Calculated properties

We ran r²SCAN on α-lithium magnesium nitride in F-43m and found that its calculated smallest direct gap is 3.10 eV. Measurements on LiMgN (alloy, Fm-3m) find a band gap of 3.2 eV (photoacoustic spectroscopy).
When HgVO3 in C2/m is calculated with r²SCAN, the calculated smallest direct gap is 2.61 eV.
We ran r²SCAN on Mn5(SO4)6 in P-1 and found that its calculated smallest direct gap is 0.82 eV.
When RbBeAs in P6_3/mmc is calculated with HSE, the calculated smallest direct gap is 1.52 eV.
When TlPdF6 in P4_2/m is calculated with HSE, the calculated smallest direct gap is 2.42 eV.
When CsRbTe2 in P-6m2 is calculated with HSE, the calculated smallest direct gap is 1.73 eV.
We ran HSE on CH3NH3SnI3 in R3m and found that its calculated smallest direct gap is 1.13 eV.
We ran HSE on CaAc2S4 in Pbam and found that its calculated smallest direct gap is 2.45 eV.
We ran HSE on BaCu2Te2 in Pnma and found that its calculated smallest direct gap is 1.29 eV.
When Cs4Pb2Sn3 in P2_1 is calculated with HSE, the calculated smallest direct gap is 1.28 eV.
We ran r²SCANh on Mg7Al2O10 in P2/m and found that its calculated smallest direct gap is 6.60 eV, its D_calc is 3.65 g/cm^3 and its formation energy with respect to competing phases is 38 meV/atom.
When potassium cadmium trichloride in Pnma is calculated with HSE, the calculated smallest direct gap is 5.23 eV.
We ran HSE on Cs2(N3)Br in P4/mbm and found that its calculated smallest direct gap is 5.27 eV.
When K2CuTaSe4 in Fddd is calculated with HSE, the calculated smallest direct gap is 2.96 eV.
We ran PBE+D3 on beta-KBiP2Se6 and found that its calculated smallest direct gap is 1.83 eV.
When V3Al in Fm-3m is calculated with r²SCAN, the calculated smallest direct gap is 0.40 eV.
When Sr2PN3 in Cmce is calculated with HSE, the calculated smallest direct gap is 3.52 eV, the D_calc is 4.78 g/cm^3 and the formation energy with respect to competing phases is -157 meV/atom.
We ran HSE on BiSnI2 in R-3m and found that its calculated smallest direct gap is 0.60 eV.
We ran HSE on K2CuNbSe4 in Fddd and found that its calculated smallest direct gap is 2.22 eV.
When Cs3VO4 in Pmmn is calculated with GGA-PBE, the calculated smallest direct gap is 3.68 eV.
When MnPdF4 in Pnc2 is calculated with r²SCAN+U, the calculated smallest direct gap is 1.74 eV.
When MnSb2Te4 in R-3m is calculated with GGA-PBE, the calculated smallest direct gap is 0.56 eV.
We ran r²SCAN on Y2NiFeO6 in P21/c and found that its calculated smallest direct gap is 0.41 eV.
We ran r²SCAN+U on RuMoF6 in Fm-3m and found that its calculated smallest direct gap is 0.71 eV.
We ran HSE on Sr2ZnN2 in I4/mmm and found that its calculated smallest direct gap is 1.69 eV.
We ran HSE on K3TlV2O8 in P-3m1 and found that its calculated smallest direct gap is 4.15 eV.
When AgCd2InS4 in Cm is calculated with HSEsol, the calculated smallest direct gap is 1.19 eV, the D_calc is 4.93 g/cm^3 and the formation energy with respect to competing phases is 24 meV/atom.
When KTiPSe5 in C2/m is calculated with HSE, the calculated smallest direct gap is 1.76 eV.
When RbMoRe2As3 in P2_1/m is calculated with HSE, the calculated smallest direct gap is 0.70 eV.
When KAgFe2Te4 in P2 is calculated with HSE, the calculated smallest direct gap is 1.08 eV.
When InAl4As5 in I-4 is calculated with HSE, the calculated smallest direct gap is 2.34 eV.
We ran HSE on Rh4Ge3Sb6Te3 in R3 and found that its calculated smallest direct gap is 0.49 eV.